Calculations on MgZnLa2In2 in #63 with DFT (r2SCAN) yield a formation energy from the elements of -0.42 eV/atom.
Calculations on CsAuZnSe2 in Cmme with r2SCAN+D4 yield a formation energy from the elements of -0.87 eV/atom.
Calculations on Sn4PbGe3Se2Te6 in #6 with DFT (PBEsol) yield a formation energy from the elements of -0.25 eV/atom.
With mBEEF, we obtain for Y3Ga2SiGe in #8 (remark: doubtful: it includes the strain energy of another functional's geometry) a formation energy from the elements of -0.78 eV/atom.
Calculations on LaCsSeTe in #160 with AM05 yield a formation energy from the elements of -1.72 eV/atom.
With OFR2, we obtain for VPt3Zn2 in #123 (remark: doubtful: it includes the strain energy of another functional's geometry) a formation energy from the elements of -0.57 eV/atom.
Calculations on Ti2Co3Al in R-3m with SevenNet-l3i5 (machine-learned potential) yield a formation energy from the elements of -0.45 eV/atom.
With rVV10, we obtain for CaB2Se4 in #87 (remark: doubtful: it includes the strain energy of another functional's geometry) a formation energy from the elements of -0.54 eV/atom.
Calculations on Ga3AlPSb3 in #25 with hybrid DFT (HSE06) yield a formation energy from the elements of -0.30 eV/atom.
Calculations on TiCr2Co9 in P4/mmm with DFT (r2SCAN) (remark: doubtful: a missing or small moment may come from starting with too little spin, or none) yield a formation energy from the elements of 0.16 eV/atom.
Calculations on Ga2AlB2Sb5 in #160 with PET-MAD-S 1.6 (machine-learned potential) yield a formation energy from the elements of 0.13 eV/atom.
Calculations on Mo4S5Se2Te in P3m1 with DFT-LDA (remark: doubtful: it includes the strain energy of another functional's geometry) yield a formation energy from the elements of -0.90 eV/atom.
Calculations on RbTlIn2ICl3 in #6 with PET-OMat-S (machine-learned potential) yield a formation energy from the elements of -1.18 eV/atom.
With DFT (PBEsol), we obtain for MnSb4 in #69 a formation energy from the elements of 0.12 eV/atom.
Calculations on YTaGe in #129 with r2SCAN+SOC (remark: doubtful: it includes the strain energy of another functional's geometry) yield a formation energy from the elements of -0.68 eV/atom.
With PET-OMAD-S (machine-learned potential), we obtain for AlSc2CSn in #123 a formation energy from the elements of -0.62 eV/atom.
With GAM, we obtain for Ba3SnTe4 in #25 a formation energy from the elements of -1.18 eV/atom.
Calculations on Pt2In3 in #164 with RPA@r2SCAN yield a formation energy from the elements of -0.57 eV/atom.
Calculations on Fe2CoSn in #216 with PET-OMat-S (machine-learned potential) yield a formation energy from the elements of 0.01 eV/atom.
Calculations on PbSn5Te6 in #12 with optB88-vdW (remark: doubtful: it includes the strain energy of another functional's geometry) yield a formation energy from the elements of -0.34 eV/atom.
With hybrid DFT (HSE06), we obtain for epsilon-Ti2N in P42/mnm (remark: doubtful: it includes the strain energy of another functional's geometry) a formation energy from the elements of -1.43 eV/atom. Measurements on it find a formation enthalpy of -397.4 kJ/mol (handbook value quoted as experimental).
With RPA@PBEsol, we obtain for CoNiAl2 in #123 (remark: doubtful: it includes the strain energy of another functional's geometry) a formation energy from the elements of -0.53 eV/atom.
With DFT (PBEsol), we obtain for Sn2Cd2Se3Te in #12 a formation energy from the elements of -0.40 eV/atom.
With PET-OMAD-S (machine-learned potential), we obtain for BeCd3Te3S in #160 a formation energy from the elements of -0.41 eV/atom.
With hybrid DFT (HSE06), we obtain for YNi2Ga in #194 (remark: doubtful: it includes the strain energy of another functional's geometry) a formation energy from the elements of -0.61 eV/atom.
With DFT-LDA, we obtain for Zr6C in P-31m a formation energy from the elements of -0.21 eV/atom.
With SevenNet-0 (machine-learned potential), we obtain for BaSrHfS4 in Cmcm a formation energy from the elements of -1.89 eV/atom.
Calculations on D1a WNi4 with rev-vdW-DF2 (remark: doubtful: it includes the strain energy of another functional's geometry) yield a formation energy from the elements of -0.12 eV/atom.
Calculations on Sr3PbO4 in #221 with TM yield a formation energy from the elements of -2.42 eV/atom.
Calculations on CdHgZn2S4 in Ama2 with PET-OMat-S (machine-learned potential) yield a formation energy from the elements of -0.58 eV/atom.
With MACE-MPA-0 (machine-learned potential), we obtain for LaPt4Al2 in I4/mmm a formation energy from the elements of -0.94 eV/atom.
With DFT (PBEsol), we obtain for Ag2HgSnSTe3 in #8 a formation energy from the elements of -0.13 eV/atom.